With DFT-HSE06, we obtain for tetragonal Nb1 Pd2 Ta1 [P4/mmm] a V/N of 16.0 Å3/atom.
With r²SCAN+rVV10, we obtain for Cd3Zn4Se7 [R3] a V/N of 24.8 Å3/atom.
Calculations on rhombohedral Mo1 Nb1 P3 Ta1 [R3] with DFT-PBEsol (remark: without LO-TO splitting) yield a highest Γ-point phonon frequency of 396 cm-1.
With evGW0@r²SCAN, we obtain for orthorhombic Ga1 N2 Sc1 [Cmmm] a computed E_gap of 1.98 eV.
Calculations on hexagonal Mg2 Mn3 O8 [P63mc] with PBEsol+SOC yield a magnetic moment per atom of 0.69 μ_B/atom.
Calculations on trigonal B1 Cu1 Pt2 [P-3m1] with DFT-PBEsol yield a Debye characteristic temperature from elastic data of 237.5 K.
With PET-MAD-S 1.6+D3(BJ) (machine-learned potential), we obtain for As4Se4Br3Cl [Cm] (on the lattice of Sb4Se4Br3Cl) a frequency of the lowest Γ-point optical mode (negative values denote imaginary frequencies) of -69.11 cm-1.
Calculations on monoclinic Cl2 F2 Nb1 [P2/c] (at 4.5 gigapascals) with r²SCAN+D3(BJ) yield a V/N of 17.1 Å3/atom.
With r²SCANh, we obtain for orthorhombic Au1 Ga1 O3 [Cmmm] a computed E_gap of 2.29 eV.
Calculations on monoclinic As1 In4 N2 P1 [Pm] (strained +2.25% in shear between [010] and [001]) with DFT-HSE06 yield a computed E_gap of 0.00 eV.
Calculations on rhombohedral calcium nitride fluoride [R-3m] with DFT-r2SCAN yield a formation energy of -2.28 eV/atom.
Experimentally, unstrained Hg1 K2 Se4 Sn1 (tetragonal) has a density of 5.237 g/cm³ (203 K, X-ray density). Experimentally, unstrained Hg1 K2 Se4 Sn1 (I-42m) has a = 8.068, c = 6.95 Å (diffraction). Calculations on tetragonal Hg1 K2 Se4 Sn1 [I-42m] (ε_biax = +1.5% in the (001) plane) with DFT-HSE06 yield a length of lattice vector a of 8.314 angstrom, a cell parameter along the c axis of 7.040 angstrom, a mass density of 4.868 g/cm³, a mean distance to the closest neighbouring atom of 2.808 angstrom, a shortest Hg–neighbor distance in the first coordination shell of 2.727 angstrom and a longest Hg bond length in the first coordination shell of 2.727 angstrom.
With HISS+SOC, we obtain for trigonal Al2 N2 Ta1 Ti3 [P3m1] a density of states within about 0.2 eV of the Fermi energy of 0.297 states/eV per atom.
Calculations on Mg5ZnS2Te4 [Cm] with PET-OMat-S+D3(BJ) (machine-learned potential) yield a V/N of 28.2 Å3/atom.
Calculations on cubic Ag1 Ca1 Eu1 Mg1 [F-43m] with PET-OMat-S (machine-learned potential) (remark: not the ground state; without LO-TO splitting) yield a highest Γ-point phonon frequency of 191 cm-1.
With DFT (LDA), we obtain for orthorhombic Al4 Rh1 Ru3 [Cmmm] a V/N of 12.9 Å3/atom.
With HSE06+BSE, we obtain for tetragonal magnesium germanium nitride [I-42d] (ε_biax = -1.2% in the (110) plane) an index of refraction n at a wavelength of 589 nm accounting for electron-hole attraction of 2.319.
Calculations on tetragonal Ir2 Nb1 Ti1 Y1 [I-4m2] with PBEsol+DMFT yield a largest paramagnetic-state d-shell local moment at long times of 0.102 μB, a largest instantaneous d-shell moment m_inst of 1.720 μB and a ratio of the quasiparticle effective mass to the band mass of 1.059.
Calculations on BaHfSe3 [P-1] with optPBE-vdW yield a formation energy of -1.70 eV/atom.
With DFT (LDA), we obtain for Sb3Se2 [R-3m] (-3.6% biaxial strain in the (0001) plane) a frequency of the lowest Γ-point optical mode (negative values denote imaginary frequencies) of 45.02 cm-1.
Calculations on monoclinic As2 Ba1 Ge1 O8 [C2/m] (ε_biax = -1% in the (001) plane) with DFT-r2SCAN (remark: without LO-TO splitting) yield a highest Γ-point phonon frequency of 941 cm-1.
Calculations on Y2LaInO [P4/mmm] with DFT (LDA) yield a formation energy of -1.64 eV/atom.
With DFT-PBEsol, we obtain for monoclinic Ba4 Br1 Cl1 P2 [P2/m] a shear modulus (VRH average) of 16.64 GPa, a Young's modulus (Voigt–Reuss–Hill average) of 42.20 GPa, a Voigt-Reuss-Hill Poisson ratio ν_VRH of 0.268, a polycrystalline longitudinal elastic wave velocity vl of 3.490 km s⁻¹ and a transverse acoustic velocity vT in polycrystalline form of 1.964 km s⁻¹.
Calculations on TlSe-type InGaTe2 (ε_biax = +1% in the (110) plane) with PET-MAD-S 1.6 (machine-learned potential) yield a frequency of the lowest Γ-point optical mode (negative values denote imaginary frequencies) of -31.16 cm-1.
Calculations on monoclinic Bi1 Cl3 F1 Rb1 [Cm] with AM05 yield a formation energy of -1.67 eV/atom.
With DFT (LDA), we obtain for tetragonal C1 Hf3 N3 Ti1 [P4/mmm] a density of states within about 0.2 eV of the Fermi energy of 0.301 states/eV per atom.
Calculations on tetragonal Ge3 La1 Os1 [I4mm] with DFT-HSE06 yield a V/N of 20.0 Å3/atom.
Calculations on monoclinic Fe1 Ni10 Pt1 [C2/m] (under uniaxial strain of -0.8% in the [010] direction) with SevenNet-0 (machine-learned potential) yield a V/N of 11.3 Å3/atom.
With DFT-r2SCAN, we obtain for monoclinic Ca4 Cl5 F3 [Pm] a formation energy of -3.23 eV/atom.
With PET-OMAD-S (machine-learned potential), we obtain for HgCd4SSe4 [R3m] a compression modulus of 53 GPa.
Calculations on tetragonal Au4 Si1 [I-42m] (under uniaxial strain of -3% in the [110] direction) with DFT-PBEsol yield a density of states within about 0.2 eV of the Fermi energy of 0.125 states/eV per atom, a strain-induced change in total energy of 2.226 meV/atom and a uniaxial tensile stress (negative in compression) of -1.684 GPa.
Calculations on Cd3Hg2SeTe4 [R3m] with Stillinger-Weber (force field) yield an elastic constant C44 of 17.09 GPa, a Voigt-Reuss-Hill Poisson ratio ν_VRH of 0.313, a polycrystalline longitudinal elastic wave velocity vl of 3.211 km s⁻¹, a transverse acoustic velocity vT in polycrystalline form of 1.674 km s⁻¹ and a Debye characteristic temperature from elastic data of 174.7 K.